[PBE+D3] AlB7N8 in P-6m2, #187: atomic volume = 10.1 Å³ per atom
[PBE+D3(BJ)] InGa2AlSe6 in R3, #146: computed energy band gap = 0.00 eV
[PBEsol+D3] AgP2 in P21/c, #14, biaxial ε_∥ = +2%, (001) plane: computed lowest direct band-gap energy E_dir = 0.602 eV
[DFT (PBEsol)] ordered MgTe0.5Se0.5 in P-6m2, #187: m_e* = 0.32 m_0
[r2SCAN meta-GGA] NaGe5 in P-421m, #113: formation enthalpy = 0.04 eV/atom
[DFT (PBEsol)] ordered CdS0.5Se0.5 in R-3m, #166: density = 6.613 g/cm³, mean nearest-neighbour distance = 2.745 angstrom, a = 3.903 angstrom, c-axis lattice parameter = 19.18 angstrom, average of the 6 shortest interatomic distances from the Cd site = 2.763 angstrom
[DFT-LDA] B6O in R-3m, -4.5% uniaxial strain along [0001], other dimensions held: computed lowest direct band-gap energy E_dir = 2.029 eV
[HSE06@PBE] SnPbBr4 in P2/m, +5.4% shear strain between [010] and [001]: computed lowest direct band-gap energy E_dir = 2.858 eV
[PET-OMat-S (machine-learned potential)] Mg3Hg3Zn2Se8 in Cmm2, #35, at the lattice parameters of Cd3Hg3Zn2Se8: B_0 = 38 GPa
[DFT (PBE)] Ge2Sb2Se2Te3 in Cm, #8, biaxial ε_∥ = +3%, (001) plane: atomic volume = 32.5 Å³ per atom
[r²SCAN+D3(BJ)] C in Fd-3m (remark: without LO-TO splitting): highest optical phonon frequency at Γ = 1331 cm^-1 [observed: highest zone-centre phonon = 1332 cm⁻¹ (diamond, single crystal, T2g, Raman)]
[LAK] Li2VSe2 in P-4m2, #115, FM: near-Fermi-level density of states (DOS, window half-width ≈ 0.4 eV) = 0.260 states/eV per atom, spin polarization P close to the Fermi level = 97.78 %, largest single-site spin moment (m_max) = 2.585 μB
[DFT (PBE)] Pb2Hg3S4Se in Imm2, #44: m_e* = 0.39 m_0
[DFT (PBEsol)] CdVO3 in Cmcm, #63: atomic volume = 16.1 Å³ per atom [observed: CdVO3 (Pnma): volume = 13.39 Å³/atom (diffraction)]
[DFT (PBEsol)] MoTi3V2N6 in Pmm2, on the lattice of ZrTi3V2N6: mean nearest-neighbour distance = 2.089 angstrom, average of the 6 shortest interatomic distances from the Mo site = 2.149 angstrom
[RPBE] Ca3SSe2 in P-6m2, P-6m2 order with 38% unlike pairs: computed energy band gap = 2.34 eV
[SevenNet-0+D3(BJ) (machine-learned potential)] Ti3InN in Pm-3m: wavenumber of the lowest-lying optical phonon at the Brillouin zone centre (negative if imaginary) = 154.1 cm^-1
[r²SCAN+D3(BJ)] CuZnH3 in Pm-3m, at 3 GPa: computed energy band gap = 0.00 eV
[DFT (PBEsol)] Sc2PbS4 in Pnma, #62, (001) in-plane biaxial strain of +2.4%, no out-of-plane cell relaxation: computed lowest direct band-gap energy E_dir = 1.615 eV
[DFT (PBE)] TiSe2, two-dimensional (2D) nanosheet, under an in-plane biaxial strain of -1.2%: vacuum work function = 5.33 eV
[HSEsol] BiIn2SbTe6, sheet, +2% uniaxial strain along a shortest lattice vector (remark: doubtful: the step to a band edge, which was taken from another method's bands, may not hold here): ionization potential (IP) = 5.56 eV
[B3LYP] wurtzite GaN, at the lattice parameters of AlN: computed lowest direct band-gap energy E_dir = 4.301 eV [observed: unstrained GaN (P63mc): band gap = 3.39 eV (300 K)]
[HSE06@PBE] SiAsCl in Ima2, #46, under 1.5 GPa: computed energy band gap = 1.41 eV
[DFT (PBE)] Ti3SiO8 in C2/m, +0.8% biaxial strain in the (001) plane: direction-averaged hole mass m_h (harmonic mean) = 2.210 m_0, energy relative to the unstrained structure = 1.286 meV atom⁻¹, average in-plane normal stress (+ tensile, − compressive) = 2.822 GPa
[DFT (PBEsol)] Cs2CrS2 in Ibam, #72: formation enthalpy = -0.84 eV/atom
[revPBE] B2AlP2Sb in P3m1: direction-averaged hole mass m_h (harmonic mean) = 0.281 m_0
[GLLB-SC] ordered Ge0.1Si0.9 in I-4, #82: computed energy band gap = 1.01 eV
[PBE+D3] cubic K3Sb, under 2 GPa: atomic volume = 33.8 Å³ per atom [observed: K3Sb (Fm-3m) at ambient pressure: volume = 38.29 Å³/atom (diffraction)]
[DFT (PBEsol)] ZrHfN2 in P-6m2: near-Fermi-level density of states (DOS, window half-width ≈ 0.2 eV) = 0.268 states/eV per atom
[DFT (PBEsol)] NbMoTi2Si4 in Pmm2, #25: near-Fermi-level density of states (DOS, window half-width ≈ 0.2 eV) = 0.500 states/eV per atom
[DFT (PBEsol)] GeSe, sheet: wavenumber of the lowest-lying optical phonon at the Brillouin zone centre (negative if imaginary) = 75.17 cm^-1
[SevenNet-l3i5+D3(BJ) (machine-learned potential)] Pb2ZnI6 in P3m1: B_0 = 16 GPa